Simulation summary

We ran r²SCAN on Cd2Ge3O8 (C2/m) (under uniaxial strain of -1.2% in the [100] direction) and found that its largest O–ligand distance in the first coordination shell is 2.014 angstrom and its avg. transverse strain ε_T is 0.348 %. We ran r²SCAN on Sc2CoGa2 (Amm2) and found that its average DOS within approximately ±0.2 eV of the Fermi level is 0.644 states/eV per atom. We ran LDA (VWN) on BaPtCdGa2 (I-4m2) and found that its average DOS within approximately ±0.2 eV of the Fermi level is 0.654 states/eV per atom. We ran PET-OMat-S (machine-learned potential) on HfTiMoPd (P4mm) (biaxially strained by +3.6% in the (001) plane) and found that its E(ε) − E(0) is 33.23 meV/atom and its ⟨σ_∥⟩ (tension positive) is 8.316 GPa. We ran WC on Ni2AgCu2In (P3m1) and found that its theoretical electronic band gap is 0.00 eV. We ran HSEsol on Rb3RhH6 (Fm-3m) and found that its atomic volume is 15.9 Å^3/atom. Measurements on MnAlGe (P4/nmm) find an ordered moment of 1.4 μB (powder, for Mn, neutron diffraction). We ran SOGGA on MnAlGe (Pmmn) (spins up-up-down-down) and found that its average DOS within approximately ±0.4 eV of the Fermi level is 0.556 states/eV per atom and its largest local spin magnetic moment μ_spin is 1.931 μ_B. When Rb3TcO4 (I-42m) (+2% uniaxial strain along [100]) is calculated with HSE06, the CBM effective mass is 1.46 m_e. We ran GGA-PBEsol on Y2CoRu2 (Immm) and found that its bulk modulus is 129 GPa. When Mn3GaVSe8 (R3m) (biaxially strained by -0.5% in the (0001) plane) is calculated with HSE06 (remark: doubtful), the magnetic moment is 0.54 μB per atom. When W3Se2Te4 (P3m1) is calculated with LDA, the theoretical minimum direct energy gap is 0.338 eV. We ran GGA-PBEsol on Sc5MnPd4 (P4/mmm) (NM calculation) and found that its average DOS within approximately ±0.4 eV of the Fermi level is 0.900 states/eV per atom. We ran r²SCAN on Nb5Ir7 (Pmm2) (under uniaxial strain of +2.4% in the [010] direction) and found that its atomic volume is 15.8 Å^3/atom. We ran HSE12s on BaBiO3 (Pm-3m) and found that its average DOS within approximately ±0.2 eV of the Fermi level is 0.119 states/eV per atom. We ran GGA-PBEsol on TiRh7 (Fm-3m) (biaxially strained by -1% in the (110) plane) (remark: doubtful: the k-mesh, or the interpolation on it, may be too coarse) and found that its average DOS within approximately ±0.2 eV of the Fermi level is 0.837 states/eV per atom. We ran r²SCAN on BaCuSi2 (Cmcm) and found that its lowest Γ-point phonon frequency excluding acoustic modes (imaginary reported as negative) is -97.53 cm-1. We ran GGA-PBEsol on Pd5PbP (P4/mmm) and found that its atomic volume is 15.8 Å^3/atom. When CdTiBr6 (R-3) is calculated with HSE06, the theoretical electronic band gap is 2.13 eV. When Cu2InGa4 (C2/m) (biaxially strained by -1.5% in the (100) plane) is calculated with GGA-PBEsol (remark: doubtful), the E(ε) − E(0) is 2.505 meV/atom. We ran PBEsol+DMFT on Ti2Cu3Al (Cmmm) and found that its largest lasting magnetic moment of any d shell in the paramagnetic regime is 0.434 μ_B, its largest equal-time local magnetic moment of any d shell is 1.711 μ_B and its quasiparticle mass enhancement factor m*/m_b is 1.365. When Cs2SiH6 (Fm-3m) (under uniaxial strain of -1% in the [001] direction) is calculated with GGA-PBEsol, the atomic volume is 16.0 Å^3/atom. We ran PET-MAD-S 1.6 (machine-learned potential) on LaAgSeSO8 (P3m1) (biaxially strained by +2.4% in the (0001) plane) and found that its E(ε) − E(0) is 5.224 meV/atom and its ⟨σ_∥⟩ (tension positive) is 2.121 GPa. When SnMg2F6 (P-62m) (under uniaxial strain of +1% in the [0001] direction) is calculated with GGA-PBEsol (remark: without LO-TO splitting), the ω_max(Γ) is 452 cm-1. We ran GGA-PBEsol on SiCP2 (P1) and found that its atomic volume is 15.3 Å^3/atom. We ran LDA on VSSe (Cm) and found that its average DOS within approximately ±0.2 eV of the Fermi level is 0.795 states/eV per atom, its spin polarisation in the vicinity of the Fermi level is -21.93 % and its largest local spin magnetic moment μ_spin is 0.603 μ_B. We ran evGW0@r2SCAN on AuAl3In2Se8 (P-4) and found that its theoretical minimum direct energy gap is 1.820 eV and its median optical transition energy is 6.269 eV. We ran r²SCAN on GeBi2Sb2Te7 (P-3m1) (remark: doubtful: it includes the strain energy of another functional's geometry) and found that its E_f is -0.16 eV/atom. We ran GGA-PBEsol on K3In2Br5 (I4/mmm) and found that its directionally averaged hole effective mass (harmonic mean) is 0.380 m_e. When WPt3 (P4/mmm) is calculated with r²SCAN, the theoretical electronic band gap is 0.00 eV. When LiBa2Fe2N3 (C2/c) is calculated with GGA-PBEsol, the magnetic moment is 0.00 μB per atom. We ran HSE06+D3(BJ) on C14H8N2 (P21) (under 3 GPa pressure) (remark: doubtful: the cell isn't fully relaxed) and found that its theoretical minimum direct energy gap is 3.248 eV and its directionally averaged hole effective mass (harmonic mean) is 1.768 m_e. When HfMo3V2N6 (P3m1) is calculated with PBEsol+DMFT, the theoretical electronic band gap is 0.00 eV.